Simulation summary

rev-vdW-DF2 run on TlMgAs (R-3m) finished: calculated E_gap = 0.0 eV
r2SCAN run on MnAs (F-43m) finished: calculated E_gap = 0.0 eV; vs observed: MnAs (P63/mmc): band gap = 0 eV (a metal, no gap)
r2SCAN run on CrRbO2 (R-3m) finished: calculated E_gap = 2.5 eV
r2SCAN run on nickeline (NiAs) finished: calculated E_gap = 0.0 eV; vs observed: band gap = 0 eV (niccolite, metallic, no gap)
HSE06 run on Gd16NbSi7O40 (P1) finished: calculated E_gap = 2.5 eV
r2SCAN run on Pt2Si3 (P63/mmc) finished: calculated E_gap = 0.0 eV
HSE06 run on Mg2MnN2 (Immm) finished: calculated E_gap = 0.5 eV
r2SCAN run on CaSb2O6 (P63/mcm) finished: calculated E_gap = 3.5 eV; vs observed: CaSb2O6 (layered structure, P-31m): band gap = 3.6 eV
HSE06+D3 run on YTlSe2 (I4/mcm) finished: calculated E_gap = 1.2 eV
HSE06+D3 run on Bi4Te3S3 (R3m) finished: calculated E_gap = 0.6 eV; vs observed: Bi2Te1.5S1.5 (alloy, R-3m): band gap = 0.2 eV (ARPES at 10-80 K)
HSE06+D3 run on BiTi6S13Cl (P3) finished: calculated E_gap = 1.2 eV
r2SCAN run on PtMo3N (Pm-3m) finished: calculated E_gap = 0.0 eV
HSEsol run on ZnCaO2 (R-3m) finished: calculated E_gap = 3.9 eV
r2SCAN run on Ir3SnTe5 (P2/m) finished: calculated E_gap = 0.0 eV
HSE06 run on monoclinic BiBa2SbO6 finished: calculated E_gap = 2.8 eV
HSE06 run on MnSrO3 (Pm-3m) finished: calculated E_gap = 2.0 eV; vs observed: MnSrO3 (4H hexagonal perovskite, P63/mmc): band gap = 2.5 eV (film, UV-Vis transmission)